Cs2AgBiCl6 double perovskite (Fm-3m) was studied in r²SCAN+rVV10, where its mean atomic volume equals 30.8 A^3/atom. Experiment gives it a volume of 31.43 Å³/atom (293 K, diffraction).
Within DFT (r2SCAN), NbMn₂ (P6₃/mmc) is found to have a C* of 4, a CIE L* of 81, a color coordinate a* of 0.00, a b* of 4, a minimum ħω_p over polarizations of 1.39 eV and a ratio of the two largest principal plasma energies (smaller/larger) of 0.97.
Within DFT (r2SCAN), Y₂Zr₃Si₄ (P2₁/c) is found to have a width of the spectral range with hyperbolic behavior of 0.00 eV, a C* of 3, a CIE L* of 72, a color coordinate a* of 1, a b* of 3 and a minimum ħω_p over polarizations of 2.10 eV.
Within r²SCAN+rVV10, the (001) surface plane of Hf₃SnO₈ (P1) is found to have a specific surface energy of 1.73 J/m².
Within DFT (r2SCAN), Ti₃NbC₄ (R-3m) is found to have a G-modulus of 205 GPa and a modulus of elasticity of 492 GPa. Experiment gives Ti0.75Nb0.25C (alloy, Fm-3m) a Young's modulus of 497 GPa (nanoindentation).
Within hybrid DFT (HSE06), LiGeSbTe₃ (P3m1) is found to have a calculated Eg (direct) of 1.19 eV.
Hf₂GaSi (Amm2) was studied in DFT (r2SCAN), where its ρel-ph (T = 300 K, lowest-resistivity direction) equals 11.79 μΩ cm, its ratio of the resistivity along the least conductive direction to that along the most conductive equals 2.46, its ρph(77 K) from Ziman's formula with r2SCAN equals 3.08 μΩ cm, its r2SCAN phonon-limited TCR at 300 K equals 0.367 % per K, its Drude relaxation time at 300 K (r2SCAN) equals 15.4 fs and its plasma energy ħω_p (r2SCAN) equals 4.04 eV.
ZrTa2N (P4/nmm) was studied in DFT (r2SCAN), where its minimum over directions of the r2SCAN phonon-limited resistivity ρ at 300 K equals 29.70 μΩ cm.
The (132) surface plane of Ag₃Te₂S (Cmcm) was studied in r²SCAN+rVV10, where its specific surface energy equals 0.41 J/m².
Within DFT (r2SCAN), the (110) surface plane of MoNi₈ (I4/mmm) is found to have a specific surface energy of 2.38 J/m².
Within r²SCAN+rVV10, Hf₄CO (P2₁/c) is found to have a G-modulus of 111 GPa and a modulus of elasticity of 278 GPa.
Within HSE06 without spin-orbit coupling, at 300 K, BiSe₂ (C2/m) (carriers: holes) is found to have a non-SOC HSE06 hole DOS mass of 0.63 mₑ.